Simulation summary

Task: estimate the GGA-PBEsol result for the orthorhombic FeCoNi₂ (110) surface in Pmmm (8.0 Å film).
Answer: surface energy γ 1.63 J m-2

Task: estimate the revPBE result for hexagonal WAl₅ in P6₃22 (remark: doubtful: it includes the strain energy of another functional's geometry).
Answer: formation energy -0.15 eV/atom

Task: estimate the rSCAN result for an ultrathin sheet of BiSbO₂Br₂ (remark: doubtful: it includes the strain energy of another functional's geometry).
Answer: alloy formation energy referenced to the corresponding BiOBr and SbOBr sheets -20.28 meV/atom

Q: What does GGA-PBE give for the rhombohedral AuSbTe₂ (11-20) surface in R3m (4.1 Å film)?
A: The VBM depth below vacuum is 3.99 eV.

Task: estimate the r2SCAN meta-GGA result for the (111) surface of Ni in Fm-3m (10.0 Å film).
Answer: density of states N(E) averaged over approximately EF ± 0.2 eV 1.071 states/eV per atom, DOS spin polarization near EF -73.32 % and max. atomic spin moment ms 0.780 μ_B

Task: estimate the GGA-PBEsol result for the hexagonal InC (0001) surface in P6₃/mmc (12.5 Å film).
Answer: surface energy γ 0.49 J m-2

Task: estimate the GGA-PBEsol result for CaZn2Sb2 in P-3m1.
Answer: density of states N(E) averaged over approximately EF ± 0.4 eV 0.064 states/eV per atom

Task: estimate the GGA-PBEsol result for V_La⁰ in rhombohedral LaPt₂Si in R-3m (32-atom cell, from the pure elements).
Answer: defect formation enthalpy ΔHf 4.63 eV

Q: What does PET-OMat-S (machine-learned potential) give for rhombohedral LaBiFe₂O₆ in R3?
A: The C44 is 58.61 GPa.

Q: What does GGA-PBE give for a neutral Ti vacancy in α-Ti in P63/mmc (36-atom cell)?
A: The average displacement of first-nearest-neighbor atoms away from the defect site is -0.013 Å and the largest displacement magnitude among host-lattice atoms is 0.044 Å.

Q: What does PBE+D3(BJ) give for Sb_S (next to 3 Hf) in trigonal ordered Hf₀.₅Zr₀.₅S₂ in P-3m1 (1 in 16)?
A: The computed E_LUMO − E_HOMO is 0.000 eV.

Q: What does PET-OMAD-S (machine-learned potential) give for SiGe5N8 in R-3m?
A: The formation energy is -0.32 eV/atom.

Q: What does GGA-PBEsol give for the (11-20) surface of Ni2SSe in P-6m2 (5.3 Å film)?
A: The computed band-gap energy is 0.00 eV.

Task: estimate the GGA-PBE result for the monoclinic NaLiAl₂O₄ (010) surface in C2/m (5.7 Å film).
Answer: VBM depth below vacuum 5.52 eV

Task: estimate the PBE0@PBE result for Al3InP4 in P-43m.
Answer: computed widest DOS gap near the Fermi level EF 3.023 eV and computed E_LUMO − E_HOMO 3.023 eV

Task: estimate the GGA-PBE result for the monoclinic TiMoGe₂Si₂ (100) surface in C2 (4.2 Å film).
Answer: mean NN distance 2.565 Å, slab thickness between the outermost nuclei 3.183 Å and separation of the closest pair of atoms 2.544 Å

Task: estimate the GGA-PBE result for V_C⁰ (site 7 of 8) in rhombohedral SiC₄ in R3m (40-atom cell) (remark: doubtful).
Answer: total magnetic moment per cell 0.376 μ_B and max. atomic spin moment ms 0.125 μ_B

Task: estimate the DFT-LDA result for an ultrathin sheet of hexagonal GaSe in P-6m2 (4 layers).
Answer: VBM depth below vacuum 5.40 eV
In the lab, GaSe (P-6m2) shows an ionisation energy of 5.4 eV (ultraviolet photoemission in ultrahigh vacuum).

Task: estimate the optB88-vdW result for Tiᵢ⁰ in trigonal HfTiSSe₃ in P3m1 (24-atom cell).
Answer: density of states N(E) averaged over approximately EF ± 0.4 eV 0.420 states/eV per atom

Q: What does GGA-PBE give for the lithium niobate-type ZnGeO₃ (11-20) surface (5.1 Å film)?
A: The mean NN distance is 1.865 Å, the slab thickness between the outermost nuclei is 4.393 Å and the separation of the closest pair of atoms is 1.761 Å.

Task: estimate the PBE+rVV10L result for V_Ga⁰ (site 7 of 7) in triclinic ordered In₀.₁₂₅Ga₀.₈₇₅As in P1 (32-atom cell, from the pure elements) (remark: doubtful: it includes the strain energy of another functional's geometry).
Answer: defect formation enthalpy ΔHf 2.52 eV

Task: estimate the DFT-LDA result for monoclinic Ti₄CN in C2/m (remark: doubtful: it includes the strain energy of another functional's geometry).
Answer: formation energy -1.15 eV/atom

Q: What does PW91 give for the rhombohedral InScZnO₄ (11-20) surface in R3m (6.8 Å film)?
A: The conduction band minimum below the vacuum level is 3.43 eV.

Task: estimate the GGA-PBEsol result for rhombohedral ScAl₂BiO₆ in R3.
Answer: electron effective mass 0.59 m_e

Q: What does GGA-PBEsol give for Sn_In in rhombohedral InGa₂AlO₆ in R3 (1 in 4)?
A: The substitutional energy is 1.38 eV.

Q: What does PBE+D3(BJ) give for orthorhombic Cs₄AgAu₃O₄ in Fmm2?
A: The formation energy is -0.90 eV/atom.

Q: What does GGA-PBE give for the monoclinic Ni₃Al₄ (001) surface in C2/m (13.6 Å film) (remark: doubtful)?
A: The density of states N(E) averaged over approximately EF ± 0.2 eV is 0.504 states/eV per atom.

Q: What does GGA-PBEsol give for Pb_Li in rhombohedral LiVO₃ in R-3 (25% Pb)?
A: The length of lattice vector a is 4.951 Å, the unit-cell edge length c is 15.48 Å, the average distance from the dopant site to its 6 nearest neighbors is 2.485 Å and the relative change in mean atomic volume is 13.96 %.

Q: What does PW91 give for Sr2CrO4Cl in Pbcm (remark: doubtful: it includes the strain energy of another functional's geometry)?
A: The formation energy is -2.73 eV/atom.

Q: What does GGA-PBE give for orthorhombic Pb₂HfSnO₆ in Amm2?
A: The length of lattice vector a is 4.168 Å, the lattice parameter b is 8.288 Å, the mass per unit volume is 9.291 g/cm3, the mean NN distance is 2.155 Å and the mean separation ⟨d⟩ between tin and its 5 closest neighbors is 2.075 Å.

Q: What does vdW-DF give for the rock-salt SrTe (110) surface (4.7 Å film)?
A: The VBM depth below vacuum is 4.44 eV.

Q: What does GGA-PBEsol give for monoclinic NaLi₅Cl₄Br₂ in C2/m?
A: The mean separation ⟨d⟩ between lithium and its 6 closest neighbors is 2.628 Å and the mean separation ⟨d⟩ between sodium and its 6 closest neighbors is 2.748 Å.